First-principles data

According to HSE06, Na2CaCdAs2 (sodium calcium cadmium arsenide) (space group Pmc21, no. 26) has a calculated direct band gap of 0.87 eV.
According to r2SCAN, RbLaPdO3 (rubidium lanthanum palladium oxide) (space group C2/m, no. 12) has a density ρ of 6.19 g cm⁻³, an E_compound − E_competing phases of -18 meV/atom and a cohesive energy of 5.05 eV atom⁻¹.
According to r2SCAN, PbY2O2 (lead yttrium oxide) (space group I4/mmm, no. 139) has a density ρ of 6.71 g cm⁻³, an E_compound − E_competing phases of -27 meV/atom, a cohesive energy of 6.15 eV atom⁻¹ and a DOS at EF of 0.24 per eV per atom.
At the r2SCAN level, hexagonal Na3P shows a high-frequency relative permittivity of 6.42, a wavenumber of the softest optical phonon of 89 cm-1, a frequency of the highest optical mode at the Γ point (LO–TO splitting included) of 273 cm-1 and a frequency of Na vibrating in phase with its periodic images of 161 cm-1.
According to r2SCAN+rVV10, intermetallic RbAu (space group Cmcm, no. 63) has a magnetization M of 0.00 μB/atom.
At the r2SCAN+rVV10 level, LuInO3 (lutetium indium oxide) (space group R-3, no. 148) shows a density ρ of 8.58 g cm⁻³, an E_compound − E_competing phases of 42 meV/atom and a cohesive energy of 6.03 eV atom⁻¹. When LuInO3 (P63cm) is measured, the density is 8.3 g/cm³.
According to r2SCAN+rVV10, Bi2ClO4Sc (space group P4/mmm, no. 123) has a highest pure quadrupole resonance frequency of bismuth-209 of 52.77 MHz.
At the derived from HSE06 and from r2SCAN's bands with HSE06's correction to the gap (with spin-orbit coupling) level, CaBe2N2 (calcium beryllium nitride) (space group P-3m1, no. 164) (temperature: 300, carriers: holes, doping: 19) shows a calculated fundamental gap including spin–orbit effects of 3.08 eV.
According to r2SCAN, Al2O8PV (space group P1, no. 1) has a formation energy from the elements of -2.83 eV atom⁻¹.
According to LDA, RbBiTi2O6 (rubidium bismuth titanium oxide) (space group Imm2, no. 44) has a volume of 12.2 Å^3/atom.
According to r2SCAN, Ti4NiH5 (titanium nickel hydride) (space group I-4m2, no. 119) has a density ρ of 4.74 g cm⁻³, an E_compound − E_competing phases of 37 meV/atom, a cohesive energy of 3.96 eV atom⁻¹ and a DOS at EF of 0.59 per eV per atom.
According to isotropic Eliashberg theory in r2SCAN, CaGePdSi2 (space group I4mm, no. 107) has a Tc (iso. Eliashberg, r2SCAN) of 4.1 K.
At the r2SCAN+rVV10 level, MgV2O6 (magnesium vanadium oxide) (space group C2, no. 5) shows a volume of 15.6 Å^3/atom. Experimentally, MgV2O6 (C2/m) has a volume of 11.28 Å³/atom (diffraction).
According to r2SCAN+rVV10, LiCl3·2H2O (space group P1, no. 1) has a magnetization M of 0.00 μB/atom.
At the r2SCAN+rVV10, averaged at 300 K level, SrCrMoS4 (strontium chromium molybdenum sulfide) (space group Pm, no. 6) shows an average effective mass of holes of 1.15 m_0.
According to r2SCAN, TaCo2B2 (space group P31) has a square root of the Fermi-surface average of v_F² of 1.37 10⁵ m/s.
At the r2SCAN level, BaC2N2S2 (space group P-4m2, no. 115) shows a density ρ of 2.58 g cm⁻³ and a cohesive energy of 5.21 eV atom⁻¹.
According to a learned potential, harmonic, on a structure that the potential relaxed and DFT didn't, B4Ca4KNa3O12 (space group R3, no. 146) has a frequency of the softest zone-centre optic mode with a machine-learning interatomic potential (negative when imaginary) of 71 cm-1, a highest Γ-point phonon frequency without LO-TO splitting (machine-learning potential) of 1285 cm-1, a lowest vibrational wavenumber among modes that double the unit cell (machine-learned force field, negative when imaginary) of 53 cm-1, a largest imaginary phonon frequency from a machine-learning potential (given as negative, 0 if none) of 0 cm-1, a maximum phonon frequency (machine-learning potential) of 1332 cm-1 and an average phonon frequency from a machine-learning interatomic potential of 452 cm-1.
At the a calculation of effective masses (r2SCAN on HSE06's structure, without spin-orbit coupling) level, Pb2AlSbO6 (space group R3m) shows an averaged hole mass from the r2SCAN meta-GGA of 0.74 m_0, an electron effective mass for density of states calculations of 0.37 m_0, a m*e along the lightest axis of 0.37 m_0, an effective electron mass mn* in the direction of largest mass of 0.37 m_0, an energy separation to the next conduction band at the CBM of 4.89 eV and a m*_DOS,h of 2.23 m_0.
According to r2SCAN, averaged at 300 K, Ag3BiO3 (silver bismuth oxide) (space group I41, no. 80) has an average effective mass of holes of 5.10 m_0.
According to r2SCAN+U, CuCrF4 (space group Cmmm) has a density ρ of 4.41 g cm⁻³.
According to rev-vdW-DF2, Sr2BiAlO6 (strontium bismuth aluminum oxide) (space group R-3, no. 148) has a calculated VBM–CBM gap of 0.97 eV.
At the r2SCAN level, Ca2ScS3 (space group P-3m1) shows a smallest principal value of ħω_p of 1.40 eV, a solar absorptance αs (flat surface) of 66 % and a visible light transmittance of a film 200 nm thick of 37 %.
According to r2SCAN+rVV10, Ca2N2OTa (space group P-3m1, no. 164) has a width of the transparency window above the lowest plasmon of 0.00 eV, a width of the hyperbolic energy window of 1.08 eV, a C* (CIE L*C*h) of 7, a CIELAB lightness of 58, a CIELAB red–green component of -6 and a color coordinate b* of -4.
At the r2SCAN+rVV10 level, pyrochlore AlF3 shows a magnetization M of 0.00 μB/atom.
At the anisotropic Eliashberg theory in PBEsol level, CsCl-type TeTh shows a Tc obtained by solving the anisotropic Eliashberg equations of 0.0 K.
According to PBEsol, at 300 K with vibrations, B6Li4O12Ti11 (space group P321, no. 150) has a finite-temperature volume V at 300 K (DFT-PBEsol, vibrations included) of 8.83 Å^3/atom.
According to r2SCAN, A15 Nb3Te has a magnetization M of 0.00 μB/atom.
According to r2SCAN, BMgNaO3 (space group C2/m, no. 12) has a high-frequency relative permittivity of 2.28.
According to HSE06, AgI3 (space group P-6m2) has a calculated VBM–CBM gap of 0.56 eV.
According to HSE06+D3, ZnIn2S4 (space group R3m) has a calculated VBM–CBM gap of 1.24 eV. Experiment gives ZnIn2S4 (phase not stated) a band gap of 2.2 eV.
At the r2SCAN+rVV10 level, K3Mg2Cl7 (potassium magnesium chloride) (space group I4/mmm, no. 139) shows a formation energy from the elements of -2.28 eV atom⁻¹.